How well do first-principles methods describe C10H8O4 (P-1)?

Volume. Experiment gives 9.21 Å³/atom (298 K, diffraction). Calculations give 8.7 Å³/atom with r2SCAN+rVV10.